crystal & symmetry & case & experiment & functional & remark & result \\
\hline
In2Se3 & R3m & - & bulk modulus = 40 GPa (3-layer polytype, powder, synchrotron XRD in diamond anvil cell) & r2SCAN & - & bulk elastic modulus 25 GPa \\
cubic Ag7Mg & Fm-3m, #225 & - & - & revTPSS & - & magnetic moment per atom 0.00 μB/atom \\
monoclinic Ga2OF4 & P2_1/c, #14 & (100) face & - & r2SCAN & - & surface energy per unit area 0.59 J/m^2 \\
wurtzite magnesium telluride & - & - & - & r2SCAN & - & magnetic moment per atom 0.00 μB/atom \\
rhombohedral Sc4Ba3O9 & R-3, #148 & (02-27) face & - & r2SCAN & perhaps lowered by a distortion & surface energy per unit area 1.07 J/m^2 \\
tetragonal GaTl2Ge2Si2BO12 & I-4, #82 & temperature: 300 & - & r2SCAN & - & c-axis κ_lat at room temperature from first-principles Boltzmann transport (r²SCAN) 0.92 W m-1 K-1 \\
willemite (zinc silicate) & - & - & band gap = 5.4 eV (willemite) & PBEsol & - & theoretical E_gap 2.85 eV \\
Ba2La2TiNb2O12 & R-3 & - & - & r2SCAN & - & cell volume per atom 13.7 Å³/atom \\
L21 AlTaRu2 & - & - & - & r2SCAN & - & magnetic moment per atom 0.00 μB/atom \\
rhombohedral Tc3H & R-3c, #167 & (11-23) face & - & r2SCAN & - & surface energy per unit area 2.47 J/m^2 \\
triclinic Mo4O7F & P1, #1 & wavelength: 555, thickness: 200 & - & r2SCAN, from the optical spectrum & - & plasma frequency of the conduction electrons 1.59 eV \\
Mn3Co3Ge2Si & P-62m & - & - & r2SCAN & - & E_f -0.34 eV atom⁻¹ \\
AgAl2SbTe2 & I-4m2 & - & - & HSE06 & - & theoretical minimum vertical gap between the valence and conduction bands 1.39 eV \\
tetragonal tungsten digermanide & I4/mmm, #139 & - & - & r2SCAN & - & net transport spin polarization along the majority-spin direction 0.00 %; lowest plasma frequency ωp along any direction 2.64 eV; largest plasma energy ħω_p along any direction 3.39 eV; product of bulk resistivity and electron mean free path 35.9 10⁻¹⁶ Ω m²; resistivity–mean free path product along the most favorable axis 28.4 10⁻¹⁶ Ω m²; ρλ figure of merit along the least favorable axis 41.3 10⁻¹⁶ Ω m² \\
tetragonal GaZnMg2 & I4/mcm, #140 & - & - & r2SCAN & - & ratio of the second-largest to the largest principal plasma energy 1; planar-surface αs 15 %; daylight transmittance at a film thickness of 10 nm 17 %; plasmonic quality factor −ε1/ε2 at 532 nm 1.90; 532 nm reflectivity 84 %; variation of reflectance R with polarisation at 532 nm 4 points \\
tetragonal lithium oxide & I4_1/amd, #141 & - & Li2O (Fm-3m): density = 2013 kg/m³ (298 K); Li2O (antifluorite, Fm-3m): cohesive energy = 279.5 kcal/mol & r2SCAN & - & ρ_calc 1.55 g cm⁻³; energy relative to competing phases 100 meV atom⁻¹; cohesive energy Ec 3.88 eV atom⁻¹ \\
tetragonal Sn4CaTe5 & I4/mmm, #139 & (110) face & - & r2SCAN+rVV10 & - & VBM depth below vacuum 4.38 eV \\
RhIrSe3 & P21/c & - & - & r2SCAN+rVV10 & - & E_f -0.43 eV atom⁻¹ \\
orthorhombic ScCuBaTeSe2 & Cmcm, #63 & - & - & HSE06 & - & theoretical E_gap 1.07 eV \\
orthorhombic HfBeTe & Cmcm, #63 & - & - & linear response in r2SCAN & - & λ 0.24 \\
tetragonal GeNbSe & P4/nmm, #129 & - & - & r2SCAN & - & theoretical E_gap 0.00 eV \\
Ruddlesden–Popper Zr2Ba3O7 & - & - & - & r2SCAN & - & ρ_calc 6.08 g cm⁻³; energy relative to competing phases -1 meV atom⁻¹; cohesive energy Ec 6.59 eV atom⁻¹ \\
orthorhombic SnPtO4 & Pmn2_1, #31 & - & - & r2SCAN & - & bulk elastic modulus 212 GPa \\
NaGeS2 & R-3m & - & - & r2SCAN+rVV10 & - & bulk elastic modulus 57 GPa \\
orthorhombic Ga3Fe3Mn2 & Cmmm, #65 & - & - & PBEsol & - & intrinsic (phonon-limited) resistivity along the easy transport direction at room temperature 36.58 μΩ·cm; average phonon-limited current spin polarization 42 %; absolute value of the average spin polarisation of the phonon-limited current 42 %; max. current spin polarization P_max over all directions (e–ph scattering only) 57 % \\
cubic Mn4Sr3BaO12 & Im-3m, #229 & - & - & r2SCAN+U & - & E_f -2.48 eV atom⁻¹ \\
Nb12Sn2GeSb & Fm-3 & - & - & r2SCAN & - & cell volume per atom 18.2 Å³/atom \\
Ba2TiNbO6 & Fm-3m & - & - & Meep, on r2SCAN & - & 248 nm extinction ratio as a wire-grid polarizer 25.9 dB; optical transmission through the wire-grid polarizer (WGP) at 248 nm 48 % \\
tetragonal Re5Si3 & I4/mcm, #140 & - & formation enthalpy = -157.3 kJ/mol, or -0.2038 eV/atom (tetragonal, 298 K, uncertainty 62.8 kJ/mol) & a learned potential, on a structure that the potential relaxed and DFT didn't & - & mean atomic volume of the structure optimised with a machine-learned potential and not with DFT 13.50 Å³/atom; E_f (MLIP energy and geometry, not DFT-relaxed) -0.058 eV atom⁻¹; MLIP energy above competing phases (MLIP-relaxed structure, no DFT relaxation) 191 meV atom⁻¹ \\
tetragonal Bi4Li10Te3 & P4/mmm, #123 & - & - & r2SCAN+rVV10 & - & cell volume per atom 23.5 Å³/atom \\
rhombohedral Sc2B2O & R-3m, #166 & - & - & r2SCAN & - & shear modulus 169 GPa; Young modulus 392 GPa \\
YRhSn & P-62m & - & - & r2SCAN & - & ratio of the second-largest to the largest principal plasma energy 0.67; planar-surface αs 50 %; daylight transmittance at a film thickness of 200 nm 0.00 %; plasmonic quality factor −ε1/ε2 at 555 nm 0.00; 555 nm reflectivity 48 %; variation of reflectance R with polarisation at 555 nm 2 points \\